Computed values

Within optB86b-vdW, V$_2$Nb$_2$CN [P3m1, no. 156] is found to have a cell volume per atom of 12.4 Å³/atom. Within DFT-PBEsol, CaZrBi$_2$ [R-3m, no. 166] (uniaxially strained by -2.4% along [1-100]) is found to have a cell volume per atom of 28.6 Å³/atom. Within DFT-r2SCAN, Sc2InGaO6 [P-3m1] (at 3 GPa) is found to have a cell volume per atom of 12.0 Å³/atom. Within DFT-HSE06, CrAl [Pm-3m, no. 221] (remark: not the ground state) is found to have a cell volume per atom of 14.2 Å³/atom. Within N12, Zr$_2$NiSi [P2$_1$/m, no. 11] is found to have a cell volume per atom of 17.0 Å³/atom. HfNb$_3$P$_4$ [Pm-3m, no. 221] was studied in DFT-PBEsol, where its cell volume per atom equals 16.2 Å³/atom. RhPt$_5$ [C2/m, no. 12] was studied in DFT (LDA), where its cell volume per atom equals 14.5 Å³/atom. NbPtAl$_2$ [P4/mmm, no. 123] (uniaxially strained by +1.5% along [001]) was studied in DFT-PBEsol, where its cell volume per atom equals 15.3 Å³/atom. ZrNb2Mo [P4/mmm] was studied in DFT (LDA), where its cell volume per atom equals 17.4 Å³/atom. Within SCAN, Rh$_2$ZnAl [P4/mmm, no. 123] is found to have a cell volume per atom of 13.0 Å³/atom. Within DFT-r2SCAN, KRbPdO$_2$ [C2/m, no. 12] is found to have a cell volume per atom of 17.1 Å³/atom. NbAs [I41md] (+1.2% biaxial strain in the (100) plane) was studied in DFT-PBEsol, where its cell volume per atom equals 17.4 Å³/atom. Measurements on unstrained NbAs (I41md) find a volume of 17.39 Å³/atom (diffraction).